{"formula": "Hg4Zn3Se2Te5", "sg": "R3m", "xc": "PBE0+SOC", "V/N [Å³ per atom]": 31}
{"formula": "alpha-Co", "sg": "P63/mmc", "xc": "HSEsol", "V/N [Å³ per atom]": 10, "expt.": "volume 11.08 Å³/atom (diffraction)"}